Computed values

Task: estimate the DFT (LDA) result for Mn3Al2Sn in Cmmm.
Answer: density of electronic states g(E) within roughly 0.2 eV on either side of the Fermi level 0.568 states/eV per atom, spin polarization around the Fermi energy -36.11 % and largest atomic spin magnetic moment 2.646 Bohr magnetons

Task: estimate the DFT-PBEsol result for Mg4MnCd3S4Te4 in Cm (uniaxial [010] strain of +1.5%) (remark: doubtful: the result may have an error that comes from the set-up or the analysis).
Answer: average electron effective mass 0.22 m_0

Task: estimate the DFT-PBEsol result for FeSi-type manganese silicide.
Answer: density of electronic states g(E) within roughly 0.2 eV on either side of the Fermi level 0.678 states/eV per atom, spin polarization around the Fermi energy -37.83 %, VRH shear modulus G 151.7 GPa, E_VRH 369.8 GPa, stiffness matrix element C11 416.2 GPa and stiffness matrix element C12 120.8 GPa
In experiments on MnSi (P213), the C11 is 320.4 GPa (cubic B20, single crystal, 34 K, resonant ultrasound spectroscopy) and the C12 is 86.96 GPa (cubic B20, single crystal, 300 K, resonant ultrasound spectroscopy).

Task: estimate the MS-B86bl result for WNi7 in P-6m2.
Answer: cell volume per atom 11.0 Å³/atom

Task: estimate the EAM (force field) result for Mo4Co3Pt3 in P3m1 (remark: without LO-TO splitting).
Answer: maximum zone-center phonon frequency (no LO-TO splitting) 260 cm^-1

Q: What does SevenNet-0 (machine-learned potential) give for Co3Ni in I4/mmm (+2% uniaxial strain along [110])?
A: The cell volume per atom is 11.0 Å³/atom.

Q: What does DFT-HSE06 give for Ba2SrCaP2O in Cmcm?
A: The enthalpy of formation is -1.72 eV/atom.

Task: estimate the DFT-r2SCAN result for Ga2PSb in P3m1 (P3m1 order with 38% unlike pairs).
Answer: crystallographic density D_x 4.969 g/cm³, mean nearest-neighbor separation 2.451 Å, cell length a 4.086 Å and c-axis length 27.01 Å